Calculated properties

compound & space group & case & functional & remark & result & experimental value \\
\hline
Ir4RhAl5 & P4/mmm & (110) surface, 8.5 Å film & r²SCAN & - & DOS near E$_{F}$ (about ±0.2 eV) 0.391 states/eV per atom & - \\
AsTe$_{2}$ (10-11) & P-3m1 & 15.0 Å thick film & PBEsol+D3(BJ) & doubtful & DOS near E$_{F}$ (about ±0.2 eV) 0.491 states/eV per atom & - \\
intermetallic La$_{6}$IrCo (10-10) & R-3 & 5.9 Å thick film & r²SCAN & - & DOS near E$_{F}$ (about ±0.2 eV) 1.077 states/eV per atom & - \\
BaSbAs (11-20) & P3m1 & 7.2 Å thick film & GGA-PBEsol & - & DOS near E$_{F}$ (about ±0.2 eV) 0.456 states/eV per atom & - \\
intermetallic Ta$_{8}$Sn (110) & I4/mmm & 6.9 Å thick film & HSE12s & - & DOS near E$_{F}$ (about ±0.2 eV) 1.063 states/eV per atom & - \\
ferrous fluoride & C2/m & - & GGA-PBEsol & not the ground state & DOS near E$_{F}$ (about ±0.2 eV) 0.515 states/eV per atom; spin polarization ratio near the Fermi energy -100 %; maximum spin magnetic moment on a single atom 3.530 μB & FeF2 (rutile, P42/mnm): ordered moment 3.93 μB (single crystal, for Fe, high-energy nonresonant magnetic x-ray diffraction) \\
VPtB & Cmcm & - & HSEsol & - & DOS near E$_{F}$ (about ±0.2 eV) 0.478 states/eV per atom & - \\
intermetallic SrCaPtAl (11-20) & R3m & 10.8 Å thick film & LDA & - & DOS near E$_{F}$ (about ±0.2 eV) 0.766 states/eV per atom & - \\
intermetallic YNi$_{2}$Zn$_{4}$ & I4/mmm & - & HSE & - & DOS near E$_{F}$ (about ±0.2 eV) 0.368 states/eV per atom & - \\
Mg3RhCu2In3 & P-62m & (10-10) surface, 6.6 Å film & GGA-PBEsol & - & DOS near E$_{F}$ (about ±0.2 eV) 0.431 states/eV per atom & - \\
intermetallic ZrPdIn$_{2}$ (110) & P4/mmm & 4.5 Å thick film & HSE & - & DOS near E$_{F}$ (about ±0.2 eV) 0.781 states/eV per atom & - \\
intermetallic AgCu$_{3}$Ni$_{2}$Sn$_{2}$ & R-3m & - & BEEF-vdW & - & DOS near E$_{F}$ (about ±0.2 eV) 0.360 states/eV per atom & - \\
intermetallic VFe$_{2}$Pt$_{2}$ & - & film with its surfaces parallel to the (001) planes, t$_{film}$ ≈ 8 Å, surface ∥ parent {110}_tet, Pd replacing the outermost Pt & GGA-PBEsol & doubtful & DOS near E$_{F}$ (about ±0.2 eV) 1.010 states/eV per atom; spin polarization ratio near the Fermi energy -36.37 %; maximum spin magnetic moment on a single atom 2.713 μB & - \\
intermetallic ZrAuCu (11-20) & P-6m2 & 13.4 Å thick film & HSE & - & DOS near E$_{F}$ (about ±0.2 eV) 0.616 states/eV per atom & - \\
intermetallic Ir$_{3}$Cu$_{2}$ (10-11) & R-3m & 9.2 Å thick film & GGA-PBEsol & - & DOS near E$_{F}$ (about ±0.2 eV) 1.143 states/eV per atom & - \\
Mg2Y3Sc & - & (101) film, about 14 Å thick ({301} on the underlying tetragonal axes), with In for the outermost Mg & HSE & - & DOS near E$_{F}$ (about ±0.2 eV) 0.866 states/eV per atom & - \\